First-principles data

compound & symmetry & theory & cell volume per atom [Å³/atom] & expt. \\
\hline
monoclinic Rb$_{4}$Pb$_{9}$ & P2$_{1}$/m & r2SCAN & 42.5 & volume = 40.26 Å³/atom (diffraction) \\
NaCaBrCl2 & P21/m & r2SCAN+rVV10 & 28.5 & - \\
cubic Ta$_{3}$Al & Pm$\bar{3}$n & r2SCAN & 17.4 & - \\
monoclinic BaAgCuCl$_{5}$ & C2/c & r2SCAN+rVV10 & 25.8 & - \\
alpha-KMo$_{2}$O$_{2}$(PO$_{4}$)(P$_{2}$O$_{7}$) & - & r2SCAN+U & 14.3 & volume = 14.18 Å³/atom (diffraction) \\
UH8C14O6 & C2/m & r2SCAN+rVV10 & 11.1 & volume = 11.61 Å³/atom (293 K, diffraction) \\
CaZn(TeO3)2 & C2/c & r2SCAN+rVV10 & 16.9 & - \\
rhombohedral Cs$_{3}$Sm$_{3}$ZrS$_{8}$ & R$\bar{3}$m & r2SCAN+rVV10 & 30.6 & - \\
tetragonal Sc$_{9}$MgIn$_{2}$ & P4/mmm & r2SCAN & 23.6 & - \\
rhombohedral Ho$_{2}$Zn$_{17}$ & R$\bar{3}$m & r2SCAN & 15.3 & volume = 16.00 Å³/atom (diffraction) \\
AgAlBrCl3 & P1 & r2SCAN+rVV10 & 27.7 & - \\
Fr3Ru2O8 & R-3m & r2SCAN & 22.3 & - \\